* tetragonal Al2NiRu (P4/mmm, No. 123), under uniaxial strain of -1.5% in the [100] direction, other dimensions fixed: PET-OMat-S (machine-learned potential) (remark: without LO-TO splitting) highest Γ-point phonon frequency 382 1/cm
* GeO4Sn, 2D slab: PET-MAD-S 1.6 (machine-learned potential) (remark: without LO-TO splitting) highest Γ-point phonon frequency 633 1/cm
* 2H-CuInO2 (P63/mmc, No. 194): PET-OMAD-S (machine-learned potential) (remark: without LO-TO splitting) highest Γ-point phonon frequency 706 1/cm [measured: CuInO2 (3-layer polytype, R-3m): highest zone-centre phonon 678 cm⁻¹ (powder, Raman)]
* ZrO2 (P42/nmc): PET-OMat-S (machine-learned potential) (remark: without LO-TO splitting) highest Γ-point phonon frequency 621 1/cm [measured: highest zone-centre phonon 648 cm⁻¹ (tetragonal, powder, Raman spectroscopy)]
* Si: DFT (LDA) (remark: without LO-TO splitting) highest Γ-point phonon frequency 514 1/cm [measured: highest zone-centre phonon 520.2 cm⁻¹ (diamond, single crystal, 298 K, Raman scattering)]
* 3C-AlN, biaxially strained by +2% in the (111) plane: vdW-DF-C09 (remark: without LO-TO splitting) highest Γ-point phonon frequency 632 1/cm [measured: AlN (F-43m): highest zone-centre phonon 646 cm⁻¹ (film, infrared spectroscopic ellipsometry)]
* rhombohedral AsIMg2 (R3m, No. 160), -3% strain applied along the [11-20] axis: DFT-PBEsol (remark: without LO-TO splitting) highest Γ-point phonon frequency 346 1/cm
* omeiite (As2Os), biaxially strained by +1.5% in the (010) plane: MACE-MPA-0 (machine-learned potential) (remark: without LO-TO splitting) highest Γ-point phonon frequency 289 1/cm
* cubic Cu3Ga (Pm-3m, No. 221): MACE-MPA-0 (machine-learned potential) (remark: without LO-TO splitting) highest Γ-point phonon frequency 209 1/cm
* hexagonal InS (P-6m2, No. 187), (0001) plane strained biaxially by +3%, remaining dimensions unchanged: PBE+D3(BJ) (remark: without LO-TO splitting) highest Γ-point phonon frequency 270 1/cm [measured: unstrained InS (Pnnm): highest zone-centre phonon 317.6 cm⁻¹ (single crystal, 300 K, Raman scattering)]
* 2H-CSi (P63mc, No. 186), biaxially strained by +1.2% in the (10-10) plane: DFT-PBEsol (remark: without LO-TO splitting) highest Γ-point phonon frequency 802 1/cm [measured: unstrained CSi (3-layer polytype, F-43m): highest zone-centre phonon 795 cm⁻¹ (Raman)]
* hexagonal Ni6TaW (P-6m2, No. 187): PET-OMat-S (machine-learned potential) (remark: without LO-TO splitting) highest Γ-point phonon frequency 261 1/cm
* monoclinic CoRuSi8Ti2 (P2/m, No. 10): PET-OMat-S (machine-learned potential) (remark: without LO-TO splitting) highest Γ-point phonon frequency 417 1/cm
* CaBe2CS (P3m1), +3.6% biaxial strain in the (0001) plane: revPBE (remark: without LO-TO splitting) highest Γ-point phonon frequency 839 1/cm
* monoclinic Ge2SSe3 (C2, No. 5), +1.6% strain applied along the [001] axis: DFT-PBE (remark: without LO-TO splitting) highest Γ-point phonon frequency 345 1/cm
* tetragonal MoNi (P4/mmm, No. 123), biaxially strained by +1.6% in the (001) plane: DFT-PBEsol (remark: without LO-TO splitting) highest Γ-point phonon frequency 232 1/cm
* WZ InP, +4.5% strain applied along the [0001] axis: Vashishta (force field) (remark: without LO-TO splitting) highest Γ-point phonon frequency 330 1/cm [measured: unstrained InP (zinc blende (B3), F-43m): highest zone-centre phonon 306.9 cm⁻¹ (confocal micro-Raman)]
* orthorhombic Al4AsP3 (Amm2, No. 38): SevenNet-l3i5 (machine-learned potential) (remark: without LO-TO splitting) highest Γ-point phonon frequency 404 1/cm
* tetragonal LaNaO6Ti2 (P4/mmm, No. 123): MACE-MPA-0 (machine-learned potential) (remark: without LO-TO splitting) highest Γ-point phonon frequency 781 1/cm
* orthorhombic SSeSn2 (Pmm2, No. 25), -1.5% strain applied along the [010] axis: DFT-PBE (remark: without LO-TO splitting) highest Γ-point phonon frequency 118 1/cm
* chalcopyrite AlCuTe2, under uniaxial strain of +2.4% in the [110] direction, other dimensions fixed: DFT-PBEsol (remark: without LO-TO splitting) highest Γ-point phonon frequency 314 1/cm
* Pb3Zr2Te7 (I4/mmm): PET-OMat-S (machine-learned potential) (remark: without LO-TO splitting) highest Γ-point phonon frequency 223 1/cm
* PbZn4Se5 (R3m): PET-OMat-S (machine-learned potential) (remark: without LO-TO splitting) highest Γ-point phonon frequency 215 1/cm
* tetragonal Ba2HfO6Pb (P4/mmm, No. 123): SevenNet-0 (machine-learned potential) (remark: without LO-TO splitting) highest Γ-point phonon frequency 660 1/cm
* hexagonal O2Si (P6322, No. 182), external pressure of 8 GPa: non-SCC DFTB (tight binding) (remark: without LO-TO splitting) highest Γ-point phonon frequency 1320 1/cm [measured: O2Si (P42/mnm) at ambient pressure: highest zone-centre phonon 966.2 cm⁻¹ (Raman)]
* trigonal Ga2N6Sc3Y (P3m1, No. 156): MACE-MPA-0 (machine-learned potential) (remark: without LO-TO splitting) highest Γ-point phonon frequency 618 1/cm
* BiBr6Sb, 2D slab: DFT (LDA) (remark: without LO-TO splitting) highest Γ-point phonon frequency 207 1/cm
* trigonal HgS2Zn (P3m1, No. 156): DFT-r2SCAN (remark: without LO-TO splitting) highest Γ-point phonon frequency 329 1/cm
* monoclinic Ge6PbSn (Pm, No. 6): MACE-MPA-0 (machine-learned potential) (remark: without LO-TO splitting) highest Γ-point phonon frequency 238 1/cm
* Ga5PAs4 (I-4): MACE-MPA-0 (machine-learned potential) (remark: without LO-TO splitting) highest Γ-point phonon frequency 335 1/cm
* Li2TiTa (Pmm2): SevenNet-l3i5 (machine-learned potential) (remark: without LO-TO splitting) highest Γ-point phonon frequency 442 1/cm
* MgCdTe2 (P3m1): PET-MAD-S 1.6 (machine-learned potential) (remark: without LO-TO splitting) highest Γ-point phonon frequency 255 1/cm